Simulation summary

Hg5S3Se2 in C2; HSE06 (remark: doubtful: the run may have ended in a false, metastable or unconverged electronic or spin state); calculated widest gap near the Fermi level: 0.214 eV; calculated gap between filled and empty levels: 0.214 eV
UO2F2 (uranyl difluoride), H atom occupying a F lattice site in a sheet, 1 in every 14 substituted; HISS; calculated widest gap near the Fermi level: 5.606 eV; calculated gap between filled and empty levels: 5.606 eV
CoPSe (cobalt phosphoselenide) in P2_13; DD-r²SCANH; calculated widest gap near the Fermi level: 1.389 eV; calculated gap between filled and empty levels: 1.389 eV
gamma-indium monoselenide in R3m, Pt atom occupying an In lattice site (site 2 of 2), 1 in every 14 substituted; HSE06 (remark: doubtful); calculated widest gap near the Fermi level: 0.647 eV [experiment: undoped InSe (rhombohedral, R3m): band gap = 1.32 eV (indirect)]
CrBa5N5 in C2/m, As atom occupying a N lattice site (site 1 of 3), 1 in every 20 substituted; r²SCAN+rVV10+SOC; calculated widest gap near the Fermi level: 0.440 eV; calculated gap between filled and empty levels: 0.187 eV
Sn3Ge5Se2Te6 in Cm, I atom occupying a Te lattice site (site 1 of 6), 1 in every 18 substituted; LDA; calculated widest gap near the Fermi level: 0.242 eV; calculated gap between filled and empty levels: 0.000 eV
spinel GeCu2O4, Mo atom occupying a Cu lattice site, 1 in every 8 substituted; HSE06 (remark: doubtful: the moment doesn't fit the electron count, so bands are partly filled on this k-mesh); calculated widest gap near the Fermi level: 0.893 eV; calculated gap between filled and empty levels: 0.000 eV; net spin moment of the cell: 2.5 μB; largest spin moment on one atom: 1.858 μB
LiBr (lithium bromide) in P4_2/mnm; PBEsol+D3(BJ); calculated widest gap near the Fermi level: 4.977 eV; calculated gap between filled and empty levels: 4.977 eV [experiment: LiBr (Fm-3m): band gap = 7.9 eV]
Al2CaTe4 in I422; DD-r²SCANH; calculated widest gap near the Fermi level: 2.402 eV; calculated gap between filled and empty levels: 2.402 eV
cubic inverse perovskite Ca3GeO, As atom occupying a Ge lattice site, 1 in every 8 substituted; HSE06; calculated widest gap near the Fermi level: 0.537 eV; calculated gap between filled and empty levels: 0.000 eV [experiment: Ca3GeO (Imma): optical gap = 0.8 eV (from a Tauc plot for a direct gap, at room temperature, by diffuse reflectance, on a pressed powder)]
WAlO4 in C2/m, Sc substituting for W, 1 in 6; HSE06 (remark: doubtful); calculated widest gap near the Fermi level: 1.574 eV
In2MgGeO6 in R3; evGW@r²SCAN; calculated widest gap near the Fermi level: 4.196 eV; calculated gap between filled and empty levels: 4.196 eV
Sn2TiS6, two-dimensional crystal; LDA; calculated widest gap near the Fermi level: 0.351 eV; calculated gap between filled and empty levels: 0.351 eV
Cd4SSe3 in P3m1, neutral S vacancy (site 1 of 2), 48-atom cell; r2SCAN; calculated widest gap near the Fermi level: 1.256 eV; calculated gap between filled and empty levels: 1.256 eV
Sr3CuPtO6 in C2/c, Cr substituting for Pt, 1 in 4; HSE06 (remark: not the ground state; doubtful); calculated widest gap near the Fermi level: 2.304 eV
Cd3Se2Te in Fdd2, neutral Te-site vacancy, calculated in a cell of 24 atoms; vdW-DF3-opt1; calculated widest gap near the Fermi level: 0.717 eV; calculated gap between filled and empty levels: 0.717 eV
Al4Ga3P6As in R3m, Pb atom occupying a Ga lattice site (next to 4 P), 1 in every 9 substituted; M11 (remark: doubtful: the result may have an error that comes from the set-up or the analysis); calculated widest gap near the Fermi level: 4.150 eV
CdCu2SiS4 in Pmn2_1, Cr atom occupying a Cd lattice site, 1 in every 4 substituted; DD-RSH-CAM; calculated widest gap near the Fermi level: 2.843 eV; calculated gap between filled and empty levels: 2.843 eV; net spin moment of the cell: 4 μB; largest spin moment on one atom: 3.610 μB [experiment: undoped CdCu2SiS4 (orthorhombic, Pmn21): band gap = 2.45 eV]
CsTiTe2 in C2/c, neutral Ti vacancy, 32-atom cell; r2SCAN; calculated widest gap near the Fermi level: 0.493 eV; calculated gap between filled and empty levels: 0.493 eV
HP-clinoenstatite magnesium metasilicate, Pb atom occupying a Si lattice site, x_Pb = 12.5%; HSE06; calculated widest gap near the Fermi level: 4.225 eV; calculated gap between filled and empty levels: 4.225 eV [experiment: undoped MgSiO3 (enstatite, Pbca): band gap = 8.8 eV (300 K, normal-incidence specular reflectance)]
chalcopyrite zinc tin antimonide, vanadium atom occupying a Sn lattice site, 1 in every 8 substituted; HISS; calculated widest gap near the Fermi level: 0.758 eV; net spin moment of the cell: 3 μB; largest spin moment on one atom: 2.460 μB [experiment: undoped ZnSnSb2 (chalcopyrite, I-42d): band gap = 0.4 eV]
AgScCs2F6 in Fm-3m, neutral interstitial Ag, calculated in a cell of 40 atoms; HSE06; calculated widest gap near the Fermi level: 3.947 eV; calculated gap between filled and empty levels: 0.751 eV; net spin moment of the cell: 1 μB; largest spin moment on one atom: 0.115 μB
ZnCs4As2 in R-3m, neutral Zn-site vacancy, calculated in a cell of 28 atoms; r2SCAN; calculated widest gap near the Fermi level: 0.661 eV; calculated gap between filled and empty levels: 0.400 eV
KAuH3 in I4/mmm, Rb substituting for K, 1 in 8; r2SCAN; calculated widest gap near the Fermi level: 2.017 eV; calculated gap between filled and empty levels: 2.017 eV